DFT results

| Compound | Space group | System | lab value | Theory | Remark | Result |
|---|---|---|---|---|---|---|
| tetragonal TiSiO4 | #82 | -0.5% biaxial strain in the (110) plane | - | DFT (PBE) | doubtful | direction-averaged hole mass mh (harmonic mean) 1.665 m₀ |
| orthorhombic ZrGe3O8 | #65 | - | - | r2SCAN+rVV10 | - | V/N 10.1 A^3/atom |
| rhombohedral GeSi4C5 | #160 | +1.5% biaxial strain in the (0001) plane | - | DFT (PBE) | - | cell parameter a 3.172 Å; cell length c 38.30 Å; ρ 3.658 g/cm³; average distance from each atom to its closest neighbor 1.911 Å; shortest Ge–neighbor distance in the first coordination shell 1.960 Å; longest center-to-vertex distance in the Ge coordination polyhedron 2.006 Å |
| Ba3Mg2Zr3Sb10 | Amm2 | - | - | DFT-LDA | - | density of states N(E) averaged over approximately EF ± 0.4 eV 0.570 states/eV per atom |
| WTiO4 | Cmmm | +4.5% shear strain between [010] and [100] | - | r2SCAN+D3(BJ)-ATM | - | density of states N(E) averaged over approximately EF ± 0.2 eV 0.579 states/eV per atom |
| tetragonal FeSb2 | #140 | - | - | r2SCAN meta-GGA | - | magnetic moment 0.00 μ_B/atom |
| ZrTiSi2 | Pmn21 | -0.5% biaxial strain in the (001) plane | - | rev-vdW-DF2 | - | density of states N(E) averaged over approximately EF ± 0.2 eV 0.292 states/eV per atom |
| orthorhombic Co3GeSi2 | #65 | -2% biaxial strain in the (010) plane | - | DFT (PBEsol) | - | magnetic moment 0.18 μ_B/atom |
| MnP | Pnma | - | formation enthalpy -23 kcal/mol (298 K) | PET-OMat-S (machine-learned potential) | doubtful: it relaxed to a cell whose proportions differ from the given one's by over 8% | formation energy per atom -0.66 eV per atom |
| trigonal KLiSO | #156 | - | - | HSE06 hybrid DFT | - | computed direct band gap 1.888 eV |
| La2O2Se | P-3m1 | +0.5% biaxial strain in the (10-10) plane | - | DFT (PBEsol) | - | frequency of the lowest Γ-point optical mode (negative values denote imaginary frequencies) 103.2 cm^-1; mean high-frequency relative permittivity 5.737; long-wavelength refractive index n∞ averaged over polarisation directions 2.395 |
| Nb2AsP | Pc | - | - | DFT (PBEsol) | - | cell parameter a 4.781 Å; b-axis lattice constant 4.781 Å; cell length c 6.203 Å; ρ 7.405 g/cm³; average distance from each atom to its closest neighbor 2.545 Å; lattice parameter β (conventional cell) 112.7 deg |
| monoclinic Ca6AuGa | #12 | - | - | PET-OMAD-S (machine-learned potential) | - | formation energy per atom -0.27 eV per atom |
| tetragonal In2AsBi | #115 | - | - | DFT (PBEsol) | - | V/N 25.6 A^3/atom |
| trigonal InGaAlP3 | #156 | +1% biaxial strain in the (10-10) plane | - | DFT (PBEsol) | - | energy difference ΔE with respect to the unstrained lattice 2.012 meV/atom; average in-plane normal stress (+ tensile, − compressive) 1.505 GPa |
| orthorhombic AlTaO4 | #36 | +3% uniaxial strain along [001] | - | DFT-LDA | - | electron effective mass m* 2.22 m₀ |
| galena (PbS) | Fm-3m | - | electron mass 0.16 m_e (halite, density-of-states) | DFT-LDA | - | electron effective mass m* 0.14 m₀ |
| wurtzite AlP | - | - | - | DFT-LDA | without LO-TO splitting | ω_max(Γ) 438 cm^-1 |
| trigonal W2MoHfS8 | #156 | - | - | SevenNet-0 (machine-learned potential) | doubtful: it includes the strain energy of another functional's geometry | formation energy per atom -0.96 eV per atom |
| rhombohedral CdSn2As2 | #166 | - | - | PET-MAD-S 1.6 (machine-learned potential) | without LO-TO splitting | ω_max(Γ) 179 cm^-1 |
| RuAl2 | I4/mmm | at 12 GPa | - | MACE-MPA-0 (machine-learned potential) | without LO-TO splitting | ω_max(Γ) 470 cm^-1 |
| cubic Pb2FeNbO6 | #225 | spins alternating (001) planes | - | DFT (PBE) | - | V/N 13.2 A^3/atom |
| monoclinic MoNbCN | #6 | - | - | DFT-LDA | - | V/N 10.3 A^3/atom |
| monoclinic ZrSSe | #12 | - | - | PET-OMat-S+D3(BJ) (machine-learned potential) | - | frequency of the lowest Γ-point optical mode (negative values denote imaginary frequencies) 67.86 cm^-1 |
| B1 ZnO | - | +2% biaxial strain in the (111) plane, other dimensions held | - | SevenNet-l3i5 (machine-learned potential) | - | energy difference ΔE with respect to the unstrained lattice 9.758 meV/atom; average in-plane normal stress (+ tensile, − compressive) 7.439 GPa |
| rhombohedral Cs4CdNi3F12 | #166 | - | - | PBE+U | - | formation energy per atom -2.66 eV per atom |
| δ-HfH2 | - | - | HfH2 (I4/mmm): volume 8.77 Å³/atom (diffraction) | r2SCAN meta-GGA | - | V/N 8.6 A^3/atom |
| TiTaNbCo9 | P4mm | -1.5% biaxial strain in the (110) plane | - | PW91 | - | density of states N(E) averaged over approximately EF ± 0.4 eV 1.065 states/eV per atom |
| monoclinic TiSn2Si3O12 | #3 | +2% biaxial strain in the (100) plane | - | r2SCAN meta-GGA | - | computed direct band gap 4.104 eV |
| tetragonal MnRuPtNi9 | #99 | - | - | MACE-MPA-0 (machine-learned potential) | - | B0 204 GPa |
| orthorhombic MgCd2SnO4 | #38 | - | - | DFT (PBE) | - | V/N 15.6 A^3/atom |
| monoclinic GeSiO4 | #5 | -0.8% biaxial strain in the (001) plane | - | DFT-LDA | - | computed direct band gap 4.383 eV |